## ScInN2 in P3m1
LDA results
ε$_{∞}$ (isotropic average): 6.899

## Cs$_{2}$ClBr in Fm$\bar{3}$m
PBE results
ε$_{∞}$ (isotropic average): 3.012
long-wavelength refractive index n$_{∞}$ averaged over polarisation directions: 1.736
refractive index difference n$_{e}$ − n$_{o}$: 0.000

## Al$_{2}$PAs in R3m
PBE results
ε$_{∞}$ (isotropic average): 8.741

## PbSiC$_{2}$ in P3m1, using the SnSiC$_{2}$ cell parameters
PBE results
remark: doubtful
ε$_{∞}$ (isotropic average): 9.382
long-wavelength refractive index n$_{∞}$ averaged over polarisation directions: 3.063

## InAlN$_{2}$ in P3m1
PBEsol results
remark: doubtful
ε$_{∞}$ (isotropic average): 6.625
long-wavelength refractive index n$_{∞}$ averaged over polarisation directions: 2.574

## Sc$_{2}$InAlN$_{4}$ in P4/mmm
PBEsol results
remark: doubtful
ε$_{∞}$ (isotropic average): 10.43

## defect chalcopyrite ZnGa2Se4 in I-4, +3% biaxial strain in the (001) plane
PBE results
remark: doubtful
ε$_{∞}$ (isotropic average): 7.619
long-wavelength refractive index n$_{∞}$ averaged over polarisation directions: 2.760

## Cd3ZnS4 in P-43m, +1% biaxial strain in the (001) plane
PBEsol results
remark: doubtful
ε$_{∞}$ (isotropic average): 6.377

## BN in F-43m
PBEsol results
ε$_{∞}$ (isotropic average): 4.565
long-wavelength refractive index n$_{∞}$ averaged over polarisation directions: 2.137
refractive index difference n$_{e}$ − n$_{o}$: 0.000
lab value: electronic permittivity = 4.46, refractive index = 2.117 (cubic (zincblende), at 589 nm, 300 K); BN (hexagonal layered (hBN), P63/mmc): size of the birefringence = 0.9 (single crystal, at 250 nm, optically negative, imaging spectroscopic ellipsometry)

## NaCl-type AgI
PBE+D3(BJ) results
ε$_{∞}$ (isotropic average): 7.759
lab value: AgI (zincblende, F-43m): electronic permittivity = 4.9

## InGaAl₂N₄ in I-4, under 2.5 GPa
r²SCAN results
ε$_{∞}$ (isotropic average): 5.142

## rutile SnO$_{2}$ in P4$_{2}$/mnm
PBEsol results
remark: doubtful
ε$_{∞}$ (isotropic average): 4.635
long-wavelength refractive index n$_{∞}$ averaged over polarisation directions: 2.153
lab value: electronic permittivity = 4.05 (average over crystal directions), refractive index = 2.006 (rutile)

## SnGeO$_{4}$ in Cmmm, +2% isotropic strain within the (001) plane
PBEsol results
remark: doubtful
ε$_{∞}$ (isotropic average): 4.777

## anatase-type ZrO2 in I41/amd, +1% uniaxial strain along [001], other dimensions held
LDA results
ε$_{∞}$ (isotropic average): 4.474
long-wavelength refractive index n$_{∞}$ averaged over polarisation directions: 2.115
refractive index difference n$_{e}$ − n$_{o}$: -0.045
lab value: unstrained ZrO2 (baddeleyite, P21/c): size of the birefringence = 0.07 (greatest minus least index); unstrained ZrO2 (phase not stated): electronic permittivity = 4.8 (from refractive index squared), refractive index = 2.05

## MgGa$_{2}$GeN$_{4}$ in Pmm2
PBEsol results
remark: doubtful
ε$_{∞}$ (isotropic average): 5.876

## TiO$_{2}$ in Fd$\bar{3}$m
LDA results
ε$_{∞}$ (isotropic average): 3.246
lowest zone-center optical phonon frequency (negative if imaginary): 30.33 cm⁻¹
lab value: TiO2 (P42/mnm): electronic permittivity = 6.34 (average over crystal directions)